| Formula | Space group | System | measured | Functional | Remark | net magnetization [μB per atom] |
|---|---|---|---|---|---|---|
| OsReO6 | - | two-dimensional (2D) nanosheet, in-plane strain: +3.2%, biaxial | - | LDA | - | 0.11 |
| CrPt3 | Pmmn | - | CrPt3 (Pm-3m): net moment = 0.63 μB/atom (from the magnetisation, on an annealed alloy) | PBEsol | not the ground state | 0.50 |
| Ti5FeSn2O | Cm, #8 | - | - | PBEsol | - | 0.27 |
| HfFe4Zn2Ge | P4/mmm, #123 | - | - | PBEsol+SOC | - | 0.69 |
| TiAu2Zn | P4/mmm, #123 | - | - | WC | - | 0.22 |
| L12 FePt3 | - | under biaxial strain of -1.6% in the (001) plane | unstrained FePt3 (disordered fcc, Fm-3m): saturation moment per atom = 1 μB (disordered by cold working, low temperature) | LDA | not the ground state | 1.01 |
| NbRu2Al6 | Fmmm | - | - | rVV10 | - | 0.08 |
| CrAl4 | I4/m, #87 | ferromagnetic (001) planes stacked antiferromagnetically | - | r2SCAN | - | 0.00 |